crystal; space group; case; functional; remark; result; lab value
AlGa₄Co(110); I4/mcm; spin polarisation off; r²SCAN; -; surface energy γ 1.0 J m-2; -
Pt₂MnCa₂; Immm; -; r²SCAN; -; formation energy per atom -0.9 eV per atom; -
Mg₃Te₂Se(010); Cc; -; r²SCAN; -; surface energy γ 0.4 J m-2; -
B2 TiCo; Pm-3m; -; OFR2; -; "volumetric mass density 6.67 g/cc; N(EF) 0.66 per eV per atom"; -
CuLiTe; F-43m; -; r²SCAN; -; "volumetric mass density 5.82 g/cc; energy relative to competing phases 16 meV atom⁻¹; E_coh per atom 3.20 eV per atom"; -
NiTc(201); P4/mmm; -; r²SCAN; -; work function φ 4.8 eV; -
rhombohedral Al₈Mn₅; -; -; r²SCAN; -; "largest atomic magnetic moment 3.29 μB; magnetization 0.23 T; magnitude of the spin polarisation of the Fermi-level density of states 18 %"; -
BaAl2H8; R-3m; -; r²SCAN; -; formation energy per atom -0.3 eV per atom; -
zircon erbium orthovanadate; -; -; r²SCAN; 4f moments left out; net spin moment 0.0 μ_B/atom; -
AgLi₄F₅; C2/m; -; r²SCAN; -; "volumetric mass density 3.92 g/cc; energy relative to competing phases 52 meV atom⁻¹; E_coh per atom 4.07 eV per atom"; -
La4NiRh3; Pmm2; -; r²SCAN; -; bulk modulus B 73 GPa; -
beta-gallium oxyhydroxide; Pmn2₁; -; r2SCAN+rVV10; -; volume 8 Å³ per atom; GaO(OH) (Pnma): volume 8.21 Å³/atom (303 K, diffraction)
Ag2CuAsSe4; I-4; -; r²SCAN; -; volume 24 Å³ per atom; -
Co₄MgTb; F-43m; -; r²SCAN; -; formation energy per atom -0.1 eV per atom; -
BeZn₃Se₄; P-43m; -; derived from DFT (r2SCAN); -; band gap of the r2SCAN starting point for G0W0 2.54 eV; -
CuSbSe; Pmn2₁; -; optB86b-vdW; -; "volumetric mass density 6.85 g/cc; energy relative to competing phases 50 meV atom⁻¹; N(EF) 0.35 per eV per atom"; -
CdHg₂TeS₂(010); Cmc2₁; -; r2SCAN+rVV10; -; surface energy γ 0.3 J m-2; -
Ta2TeSe2; P21/m; -; r²SCAN; -; volume 22 Å³ per atom; -
SnBeAg₂Se₄; I-4; -; HSE06; -; "calculated minimum direct band gap 1.41 eV; calculated E_gap with SO coupling 1.35 eV"; -
Ni₂BaF₆; P-31m; -; r2SCAN+U; -; bulk modulus B 72 GPa; -
Ir₃Co₅; C2/c; -; r²SCAN; -; formation energy per atom 0.0 eV per atom; -
ordered Sr₀.₂₅Ca₀.₇₅O; Cmmm; -; r²SCAN; -; net spin moment 0.0 μ_B/atom; -
VTi₄N₄; I4/m; -; r²SCAN; -; "volumetric mass density 5.35 g/cc; energy relative to competing phases 25 meV atom⁻¹; E_coh per atom 6.45 eV per atom; N(EF) 0.35 per eV per atom"; -
SrRb₂Cl₄; Pbam; -; HSE06; -; "calculated minimum direct band gap 6.31 eV; calculated E_gap with SO coupling 6.28 eV"; -